AM05 gives α-quartz silicon(IV) oxide a V/N of 12.3 Å^3/atom. Experimentally, it has a volume of 12.55 Å³/atom (diffraction).
PBE gives Mn5Ga3 (P63/mcm) a V/N of 14.0 Å^3/atom.
PBEsol predicts that fluorite-type strontium difluoride ((001) plane strained biaxially by -2.25%, remaining dimensions unchanged) has a mean NN distance of 2.460 Å, a smallest first-neighbour distance of fluorine of 2.460 Å and a distance from fluorine to the furthest atom in its first coordination sphere of 2.460 Å.
HSE06@PBE predicts that tantalum(V) oxide (Pmmn, #59) has a calculated bandgap energy of 4.00 eV. As measured, Ta2O5 (phase not stated) has a band gap of 4.2 eV (300 K).
vdW-DF-cx predicts that NiCuSn8 (C222) has a formation enthalpy of -0.05 eV per atom.
LDA gives HfZrTiN3 (Imm2, #44) an electronic density of states near the Fermi level (within about 0.2 eV) of 0.389 states/eV per atom.
PBEsol gives ordered Mg0.2Zn0.8O (Cm, #8) ((100) biaxial strain, ε = -0.5%) an elastic strain energy of 0.401 meV/atom and a mean in-plane stress (negative in compression) of -0.933 GPa.
SevenNet-0 (machine-learned potential) gives MgCdZn2O4 (Cm) (remark: without LO-TO splitting) an ω_max(Γ) of 524 1/cm.
SCAN predicts that ordered In0.75Ga0.25N (P3m1, #156) has a V/N of 14.5 Å^3/atom.
rev-vdW-DF2 gives Sn6S (P-31c) a V/N of 26.3 Å^3/atom.
revPBE predicts that YBaCuFeO5 (P4mm, #99) (uniaxially strained by -1.5% along [001]) has a calculated bandgap energy of 0.00 eV.
MACE-MPA-0 (machine-learned potential) gives PtPd2NiGe2 (P-4m2, #115) a formation enthalpy of -0.46 eV per atom.